{"formula": "hexagonal MoAl", "sg": "P6₃/mmc, No. 194", "xc": "PET-OMAD-S (machine-learned potential)", "atomic volume [Å^3/atom]": 15.1}
{"formula": "orthorhombic Ba₆PtAg", "sg": "Amm2, No. 38", "xc": "DFT-r2SCAN", "remark": "without LO-TO splitting", "highest optical phonon frequency at Γ [cm⁻¹]": 94}
{"formula": "CdO", "sg": "P3m1", "xc": "PET-MAD-S 1.6 (machine-learned potential)", "atomic volume [Å^3/atom]": 16.2, "observed": "CdO (Fm-3m): volume = 12.94 Å³/atom (diffraction)"}
{"formula": "cubic Pd₇Sb", "sg": "Fm3̄m, No. 225", "xc": "r2SCAN+SOC", "calculated energy band gap [eV]": 0.00}